Simulation summary

Calculations on CrPd4Au (space group Pmmm) with HISS yield a total magnetic moment per atom of 0.7 μ_B/atom. Calculations on ZnLa3O (space group Pm-3m, No. 221) with HSE12s yield a volume of 26 Å³ per atom. With PBEsol, we obtain for HfWSi (space group Pnma) a bulk modulus of 214 GPa. Calculations on CdO (space group P63mc, No. 186) with PET-OMat-S (machine-learned potential) (remark: without LO-TO splitting) yield an ω_max(Γ) of 441 1/cm. Measurements on CdO (rocksalt, Fm-3m) find a highest zone-centre phonon of 262 cm⁻¹ (infrared measurements). With r2SCAN, we obtain for YNi2Si2 (space group I4/mmm) (+1% biaxial strain in the (110) plane) a volume of 15 Å³ per atom. In experiments on unstrained YNi2Si2 (I4/mmm), the volume is 14.97 Å³/atom (diffraction). Calculations on C11b MoGe2 with PET-OMat-S (machine-learned potential) (remark: without LO-TO splitting) yield an ω_max(Γ) of 242 1/cm. Calculations on ZrAl2Ga (space group I4/mmm, No. 139) with r²SCAN+D3(BJ)-ATM yield an enthalpy of formation of -0.5 eV per atom. Calculations on Mg2La2Ag3AuIn2 (space group C2, No. 5) with SevenNet-0 (machine-learned potential) yield a Hill-averaged shear modulus GH of 13.22 GPa, an E_VRH of 36.82 GPa, a VRH Poisson's ratio of 0.393, a longitudinal sound speed in the polycrystalline material of 3.182 km/s, an isotropic aggregate VS of 1.337 km/s and a θD from the mean sound velocity of 155.7 K. Calculations on ordered Mg0.6Zn0.4O (space group R-3m, No. 166) (biaxial ε∥ = -0.8%, (0001) plane) with PBEsol yield a calculated minimum direct energy gap of 2.867 eV. With optPBE-vdW, we obtain for ZrHf2Ru (space group P4mm, No. 99) (using the ZrTa2Ru cell parameters) a density of states within about 0.2 eV of the Fermi energy of 1.053 states/eV per atom and an average Fermi velocity of 3.846 10⁵ m/s. With MACE-MPA-0 (machine-learned potential), we obtain for Mg5CdS2Se4 (space group P1, No. 1) (remark: without LO-TO splitting) an ω_max(Γ) of 309 1/cm. With HSE06, we obtain for SrMgZn2H7F (space group Amm2, No. 38) a volumetric mass density of 3.287 g/cc, an average nearest-neighbor distance of 1.833 angstrom, a lattice parameter a of 6.613 angstrom, a b-axis length of 5.876 angstrom, a lattice parameter c of 6.988 angstrom and a mean separation ⟨d⟩ between fluorine and its 2 closest neighbors of 2.205 angstrom. With mBEEF, we obtain for Li2Ni3Si (space group R-3m, No. 166) an enthalpy of formation of -0.3 eV per atom. Calculations on Ru2NiAl2 (space group I4mm, No. 107) with HSE06 yield a calculated energy band gap of 0.0 eV. Calculations on PdSnF6 (space group R-3, No. 148) (biaxial ε∥ = +1.5%, (0001) plane) with r2SCAN yield a density of states within about 0.2 eV of the Fermi energy of 0.865 states/eV per atom, a strain energy of 0.149 meV atom⁻¹ and an average of the two in-plane principal stresses (tension taken as positive) of 0.172 GPa. With OFR2, we obtain for WNi4 (space group I4/m) (+2% uniaxial strain along [100]) a volume of 11 Å³ per atom. In experiments on unstrained WNi4 (I4/m), the volume is 11.67 Å³/atom (diffraction). Calculations on Sc2CuO4 (space group P4/ncc, No. 130) with PBEsol (remark: not the ground state) yield a bulk modulus of 162 GPa. Calculations on BaMgTe2 (space group Pnma) with PBEsol yield a CBM effective mass of 0.51 m_e. Calculations on MoO2I2 (space group C2/c, No. 15) (6 GPa) with HSE06 yield a calculated energy band gap of 0.0 eV. With HSE06, we obtain for Mg2AlSi (space group Amm2) a density of states within about 0.2 eV of the Fermi energy of 0.195 states/eV per atom and an average Fermi velocity of 9.431 10⁵ m/s. With optB88-vdW, we obtain for MgPt2In (space group I4/mmm, No. 139) a min. optical phonon freq. at Γ (imag. as negative) of 71.35 1/cm. With PBEsol, we obtain for CaY2Al9 (space group R-3m, No. 166) a C33 of 144.8 GPa, a C44 of 25.28 GPa, a VRH Poisson's ratio of 0.296, a longitudinal sound speed in the polycrystalline material of 6.096 km/s, an isotropic aggregate VS of 3.282 km/s and a θD from the mean sound velocity of 405.0 K. Calculations on In3Al5P6Bi2 (space group R3m) with HSE06 yield a calculated energy band gap of 0.0 eV. Calculations on IrPt3 (space group P4/mmm, No. 123) with LDA yield an average Fermi velocity of 3.496 10⁵ m/s.